Benchmark for β-glycine (C2H5O2N) (P21)

### Volume
| source | value | notes |
|---|---|---|
| r2SCAN+rVV10 | 7.43 Å³/atom | calculated |
| lab | 7.89 Å³/atom | 290 K, diffraction |

### Formation energy
| source | value | notes |
|---|---|---|
| r2SCAN+rVV10 | -0.636 eV/atom | calculated |
| lab | -528.1 kJ/mol, or -0.5473 eV/atom | formation enthalpy, 298.15 K, Active Thermochemical Tables evaluation |